DFT results

Crystal & Symmetry & Case & Functional & Remark & Calculated band gap Eg [eV] & experiment \\
\hline
InLiO & #123 & under 10 GPa pressure & DFT (LDA) & - & 0.00 & - \\
Mn2MgB2 & #65 & - & DFT-PBE & - & 0.00 & - \\
H4MnO2BrCl & Cm & +0.5% uniaxial strain along [010] & hybrid DFT (HSE06) & - & 4.64 & - \\
Ba2YTaO6 & Fm-3m & at 2.5 GPa & hybrid DFT (HSE06) & - & 5.02 & Ba2YTaO6 (Fm-3m) at ambient pressure: band gap 4.6 eV (powder, diffuse reflectance) \\
Y2Al3BN6 & #8 & under 6 GPa pressure & HSEsol & - & 3.24 & - \\
ordered In0.25Ga0.5Sc0.25N & #156 & uniaxial strain ∥ [0001]: -1% & DFT-PBE & - & 1.22 & - \\
Ge3P4 & P63/m & - & DFT-PBE & - & 0.00 & - \\
CaGa2P2 & #194 & under 1 GPa pressure & HSE06@PBE & - & 0.78 & - \\
10H-zinc sulfide & #186 & - & TASK & - & 3.84 & ZnS (β, F-43m): band gap 3.6 eV (0 K) \\
Ge2Sb2Se2Te3 & Cm & +1.5% biaxial strain in the (001) plane & DFT-PBE & doubtful: the gap is so narrow that the bands may be crossed or inverted & 0.08 & - \\
tin dioxide & #137 & - & GW (G0W0@PBE) & - & 1.76 & SnO2 (rutile, P42/mnm): band gap 3.7 eV \\
ordered NaTa0.5Nb0.5S3 & #146 & - & DFT (r2SCAN) & - & 1.22 & - \\